We ran MACE-MPA-0 (machine-learned potential) on orthorhombic As1 Ga1 In1 P1 (No. 25) and found that its lowest optical phonon at the zone centre (negative if imaginary) is 72.09 cm⁻¹. When Ga5ScN6 (R3) (on the lattice of Ga5AlN6) is calculated with MACE-MPA-0 (machine-learned potential) (remark: without LO-TO splitting), the top optical phonon is 677 cm⁻¹. When MnTiAsP (P3m1) is calculated with PBE, the energy of formation is -0.71 eV per atom. When cubic perovskite PbSnO3 (Pm-3m) is calculated with optB88-vdW, the mean electron mass is 0.20 electron masses. When tetragonal O12 Pb2 Sn1 Sr2 Ti2 Zr1 (No. 107) (-3% equibiaxial strain in (110)) is calculated with PBEsol, the lattice constant a is 5.629 Å, the lattice constant c is 15.79 Å, the density is 7.227 g/cm³, the mean distance to the nearest neighbour is 2.073 Å, the shortest distance from Ti to its first shell of neighbours is 1.806 Å and the longest distance from Ti to its first shell of neighbours is 2.043 Å. When rhombohedral Mo2 N5 Si2 V1 (No. 160) (under uniaxial strain of -1.5% in the [0001] direction) is calculated with LDA, the computed band gap is 0.00 eV. We ran SCAN on rhombohedral Bi1 O6 Sc2 Ti1 (No. 155) and found that its largest spin moment on one atom is 0.417 μB. When SnGe5N8 (R-3m) (at 4 GPa) is calculated with LDA, the volume is 10.1 Å³ per atom. When orthorhombic B1 Ga2 Ni3 Ti3 (No. 38) (-1% equibiaxial strain in (001)) is calculated with PBEsol, the volume is 12.5 Å³ per atom. When thortveitite-type cadmium pyroarsenate is calculated with MACE-MPA-0 (machine-learned potential), the volume is 14.5 Å³ per atom. In the lab, it shows a volume of 13.55 Å³/atom (293 K, diffraction). We ran PBEsol on orthorhombic copper cobalt tin sulfide (Cu2CoSnS4) (No. 42) (-1% equibiaxial strain in (001)) and found that its lattice constant a is 7.452 Å, its lattice constant b is 7.484 Å, its lattice constant c is 10.61 Å, its density is 4.860 g/cm³, its mean distance to the nearest neighbour is 2.247 Å and its shortest distance from Cu to its first shell of neighbours is 2.251 Å. Measurements on unstrained Cu2CoSnS4 (tetragonal, I-42m) find a density of 4.577 g/cm³ (calculated from lattice parameters, X-ray). When monoclinic Hg4 Se3 Sn2 Te3 (No. 8) is calculated with MACE-MPA-0 (machine-learned potential) (remark: without LO-TO splitting), the top optical phonon is 134 cm⁻¹. We ran PET-OMAD-S (machine-learned potential) on trigonal Al1 H1 Sn1 Sr1 (No. 156) (remark: without LO-TO splitting) and found that its top optical phonon is 1257 cm⁻¹. We ran PBEsol on trigonal Cu3 In4 Ni5 (No. 156) (under uniaxial strain of +2% in the [0001] direction) and found that its volume is 13.8 Å³ per atom. We ran PBEsol on a sheet of SnBiSbTe4 (-1.5% biaxial strain in its plane) and found that its electron affinity is 4.13 eV. We ran PBEsol on Co2GeSi (P21/m) and found that its density is 7.563 g/cm³, its mean distance to the nearest neighbour is 2.280 Å, its lattice constant a is 5.314 Å, its lattice constant b is 3.001 Å, its lattice constant c is 6.019 Å and its β of the conventional cell is 90.17 °.